Computed values

Compound & Space group & System & Method & Remark & Result & experiment \\
\hline
Lu3S4 & C2/m, #12 & - & r²SCAN & - & density 6.918 g/cm³; mean distance to the nearest neighbour 2.648 Å; lattice constant a 12.61 Å; lattice constant b 3.816 Å; lattice constant c 6.649 Å; β of the conventional cell 101.4 ° & - \\
YV2Al4 & I4/mmm & - & TPSS & - & density of states within about 0.2 eV of the Fermi level 0.586 states/eV per atom & - \\
VPt2 & I4/mmm, #139 & - & HSE06 & - & density of states within about 0.2 eV of the Fermi level 0.453 states/eV per atom; mean Fermi velocity 4.578 10⁵ m/s & - \\
TiPdGe & P-6m2, #187 & - & SevenNet-l3i5 (machine-learned potential) & - & formation energy -0.62 eV/atom & - \\
LaAgCdSb2 & P3m1, #156 & - & HSE06 & - & calculated smallest direct gap 0.987 eV & - \\
Ru2AuAl3 & P4/mmm, #123 & - & PBEsol & - & phonon-limited resistivity at 300 K 6.7 μΩ cm & - \\
ordered ScAl0.25Ga0.75 & Cm, #8 & at 5 GPa & PET-OMAD-S (machine-learned potential) & without LO-TO splitting & highest zone-center phonon frequency 355 cm-1 & - \\
FeNiSi2 & P4/mmm & - & HSE06 & - & transverse speed of sound in a polycrystal 2.386 km/s; elastic Debye temperature 364.5 K & - \\
InAlPSb & Pmm2 & at 2 GPa & r²SCAN & without LO-TO splitting & highest zone-center phonon frequency 386 cm-1 & - \\
YIn2GaN4 & Pm, #6 & - & PET-OMAD-S (machine-learned potential) & without LO-TO splitting & highest zone-center phonon frequency 626 cm-1 & - \\
KPtO6I & P312, #149 & - & PBEsol & - & volume 15.6 Å³/atom & - \\
TiZrTaS6 & P3m1, #156 & - & rVV10 & - & density 4.543 g/cm³; mean distance to the nearest neighbour 2.511 Å; lattice constant a 3.520 Å; lattice constant c 17.45 Å; mean distance from the Zr site to its 6 nearest neighbours 2.553 Å & - \\
MgTiGa6 & P4/mmm, #123 & - & r²SCAN & - & density of states within about 0.2 eV of the Fermi level 0.359 states/eV per atom & - \\
Ta2NbHfN4 & Pmm2 & - & rVV10 & - & formation energy -1.24 eV/atom & - \\
rock salt magnesium selenide & - & -1.5% uniaxial strain along [111] & r²SCAN & - & energy relative to the unstrained cell 1.720 meV/atom; uniaxial stress, positive in tension -1.778 GPa & - \\
Ga4Al3NP6 & R3m, #160 & - & r2SCAN+D3(BJ) & - & hole mass (harmonic mean over directions) 0.307 m_e & - \\
chalcopyrite copper thiogallate & I-42d, #122 & - & LDA & - & volume 17.9 Å³/atom & volume = 18.72 Å³/atom (diffraction) \\
Sc9HfZr2 & Immm, #71 & - & r²SCAN & - & density of states within about 0.4 eV of the Fermi level 1.492 states/eV per atom; highest zone-centre vibration of the computed cell 207.9 cm⁻¹; energy of mixing from Sc3Zr and Sc3Hf in the I4/mmm structure 0.413 meV/atom & - \\
Mg7HgO8 & Pmmm & - & r²SCAN & - & density 5.157 g/cm³; mean distance to the nearest neighbour 2.078 Å; lattice constant a 3.033 Å; lattice constant b 6.128 Å; lattice constant c 8.640 Å; mean distance from the Hg site to its 6 nearest neighbours 2.317 Å & - \\
Hf2ZrNi & P4/mmm & - & HSE06 & - & density of states within about 0.2 eV of the Fermi level 0.719 states/eV per atom; mean Fermi velocity 3.673 10⁵ m/s & - \\
KTaO3 & Pm-3m & - & r²SCAN & without LO-TO splitting & highest zone-center phonon frequency 531 cm-1 & highest zone-centre phonon = 546 cm⁻¹ (single crystal, 300 K, hyper-Raman scattering) \\
ordered In0.25Al0.75Sb0.25As0.75 & P3m1, #156 & - & HSE06 & - & calculated band gap 1.07 eV & - \\
ZrIrCoAl & F-43m, #216 & -1.2% biaxial strain in the (001) plane & MACE-MPA-0 (machine-learned potential) & without LO-TO splitting & highest zone-center phonon frequency 292 cm-1 & - \\
TiZnIn2 & P4/mmm & - & r2SCAN+rVV10 & doubtful & mean Fermi velocity 6.341 10⁵ m/s & - \\
ordered In0.25Al0.75As0.25Sb0.75 & P3m1, #156 & - & r2SCAN+SOC & - & formation energy -0.29 eV/atom & - \\
Ta2W2MoN5 & P3m1 & +2.4% uniaxial strain along [0001], other dimensions held & r²SCAN & - & density of states within about 0.2 eV of the Fermi level 0.432 states/eV per atom; energy relative to the unstrained cell 12.27 meV/atom; uniaxial stress, positive in tension 15.54 GPa & - \\
CoAuP & P4/nmm, #129 & - & r²SCAN & - & formation energy -0.06 eV/atom & - \\
LaSb2B2N & I4/mmm & - & BLYP & - & density of states within about 0.2 eV of the Fermi level 0.308 states/eV per atom & - \\
ordered In0.8Al0.2As0.6Sb0.4 & Imm2, #44 & - & PET-OMat-S (machine-learned potential) & - & bulk modulus 46 GPa & - \\
K2CdSiS4 & I-42m & - & r²SCAN & - & lowest optical phonon at the zone centre (negative if imaginary) 75.03 cm⁻¹ & - \\
TaNiSi & F-43m, #216 & -1% biaxial strain in the (001) plane & r²SCAN & - & lowest optical phonon at the zone centre (negative if imaginary) 236.3 cm⁻¹ & - \\
SrSc2O4 & Fd-3m & - & r2SCAN+D3(BJ) & - & calculated band gap 4.08 eV & - \\